Simulation summary

LiF2H (space group R-3m), neutral V_H defect, (0001) biaxial strain ε = -2% (indexed on the ordered crystal's axes), 32 atoms per cell | PBE0@PBE | calculated largest spacing between adjacent energy levels near the Fermi level 6.588 eV | calculated electronic gap between occupied and empty levels 4.500 eV | net spin magnetization integrated over the cell 1 μB | largest single-site spin moment (m_max) 0.363 μB
spinel Ga2CdO4, Al_Ga defect, 1 of 8 replaced | DFT (PBE) | calculated largest spacing between adjacent energy levels near the Fermi level 1.663 eV | calculated electronic gap between occupied and empty levels 1.663 eV [observed: undoped Ga2CdO4 (Fd-3m): band gap = 3.5 eV (powder, diffuse reflectance)]
Al4P3As (space group R3m), Ge_P defect (site 2 of 3), 1 of 12 replaced | DFT-LDA (remark: doubtful: the moment doesn't fit the electron count, so bands are partly filled on this k-mesh) | calculated largest spacing between adjacent energy levels near the Fermi level 0.828 eV | calculated electronic gap between occupied and empty levels 0.000 eV
Al4SeS3 (space group P3m1), neutral S vacancy (site 2 of 3), 32-atom cell | DFT-LDA | calculated largest spacing between adjacent energy levels near the Fermi level 0.793 eV | calculated electronic gap between occupied and empty levels 0.793 eV
AlInSc2N4 (space group Pmm2), Ga_Al defect, 1 of 4 replaced | r2SCAN meta-GGA | calculated largest spacing between adjacent energy levels near the Fermi level 1.703 eV | calculated electronic gap between occupied and empty levels 1.703 eV
PbFI, free-standing 2D crystal, biaxial strain ε_∥ = +1.5% | HSE06 hybrid DFT | calculated largest spacing between adjacent energy levels near the Fermi level 3.154 eV | calculated electronic gap between occupied and empty levels 3.154 eV
zinc-blende GaN (space group F-43m) | r2SCAN meta-GGA | calculated largest spacing between adjacent energy levels near the Fermi level 2.168 eV | calculated electronic gap between occupied and empty levels 2.168 eV [observed: band gap = 3.23 eV (cubic, 300 K)]
ZrSSe (space group C2/m), neutral Zr_i defect, cell size N_atoms = 36 | r2SCAN+D3(BJ) | calculated largest spacing between adjacent energy levels near the Fermi level 0.490 eV | calculated electronic gap between occupied and empty levels 0.000 eV [observed: ZrSSe (P-3m1): band gap = 1.46 eV (single crystal, n-type, approximate)]
defect chalcopyrite Ga2CdSe4 (space group I-4) | DFT (PBEsol) | calculated largest spacing between adjacent energy levels near the Fermi level 1.344 eV | calculated electronic gap between occupied and empty levels 1.344 eV [observed: band gap = 2.43 eV]
GeSiO4 (space group Cmmm), N_O defect (next to 1 Ge and 2 Si), 1 of 16 replaced | PBE+D3(BJ) | calculated largest spacing between adjacent energy levels near the Fermi level 1.445 eV | calculated electronic gap between occupied and empty levels 1.003 eV
SnSi4C5 (space group P3m1), As_C defect (site 1 of 5), 1 of 20 replaced | mBJ | calculated largest spacing between adjacent energy levels near the Fermi level 0.541 eV | calculated electronic gap between occupied and empty levels 0.000 eV
Ga3Al2P5 (space group Cm), neutral Ga-on-Al antisite (site 2 of 2), 30-atom cell | DFT (PBEsol) | calculated largest spacing between adjacent energy levels near the Fermi level 1.470 eV | calculated electronic gap between occupied and empty levels 1.470 eV